Simulation summary

[r²SCAN] rhombohedral InBiS2 (R-3m), +1.6% biaxial strain in the (0001) plane: unit cell dimension a = 3.813 Å, lattice parameter c = 25.22 Å, calculated density = 6.085 g/cm^3, mean distance to the closest neighbouring atom = 2.663 Å, smallest first-neighbour distance of bismuth = 2.772 Å, first-shell Bi bond distance (max.) = 2.772 Å
[r²SCAN] 4H-Ge: unit cell dimension a = 4.005 Å, lattice parameter c = 13.15 Å, calculated density = 5.283 g/cm^3, mean distance to the closest neighbouring atom = 2.453 Å, smallest first-neighbour distance of germanium = 2.451 Å, first-shell Ge bond distance (max.) = 2.475 Å [observed: a = 3.99, c = 13.107 Å (4-layer polytype, powder X-ray diffraction refinement); Ge (Fd-3m): density = 5.323 g/cm³ (at STP)]
[MS2] cubic LiVIrAl (F-43m): mean atomic volume = 13.1 Å^3/atom
[LDA+SOC] CTe2 (P42/mnm): harmonic mean of the directional hole effective masses = 0.733 mₑ
[GGA-PBEsol] monoclinic Mg2SiGeO6 (C2/m) (remark: doubtful): harmonic mean of the directional hole effective masses = 2.018 mₑ
[r²SCAN+rVV10] hexagonal CaPt3Si2 (P6/mmm) (remark: doubtful: it includes the strain energy of another functional's geometry): formation energy per atom = -0.90 eV per atom
[evGW0@r²SCAN] BaSbAsO6 (P312): calculated smallest valence-to-conduction band gap at the same k-point = 6.035 eV
[LDA] hexagonal Co4PdCu (P-6): softest optical mode frequency at q = 0 (negative if unstable) = 147.9 cm^-1
[MACE-MPA-0 (machine-learned potential)] rhombohedral Fe2AsBr (R3m) (remark: not the ground state; doubtful: it relaxed to a cell whose proportions differ from the given one's by over 8%): mean atomic volume = 18.9 Å^3/atom
[MACE-MPA-0 (machine-learned potential)] tetragonal Ti2MoPd (P4/mmm) (remark: without LO-TO splitting): highest Γ-point phonon frequency = 263 cm^-1
[GGA-PBEsol] rhombohedral CsRhS2 (R3m): formation energy per atom = -0.80 eV per atom
[r²SCAN] triclinic La4CoNi3O10 (P-1): mean atomic volume = 12.7 Å^3/atom
[GGA-PBEsol] orthorhombic Ti3Rh2Cu2Al (Pmm2), +2.4% biaxial strain in the (001) plane: optical reflectance for 589 nm light = 53.03 %, index of refraction at 589 nm = 3.168, optical extinction coefficient at a wavelength of 589 nm = 3.100, index of refraction at 193 nm = 1.243, optical extinction coefficient at a wavelength of 193 nm = 2.124
[HSE] tetragonal WRu3IrSi5 (P4mm): calculated E_gap = 0.00 eV
[EAM (force field)] tetragonal MoPt5Cu4 (P4/mmm), +2% biaxial strain in the (001) plane: total energy per atom referenced to zero strain = 3.696 meV per atom, avg. in-plane stress (+ = tension) = 2.149 GPa
[r²SCAN] rhombohedral MgLa2SiO6 (R-3), -2.4% biaxial strain in the (0001) plane: electron effective mass = 0.64 mₑ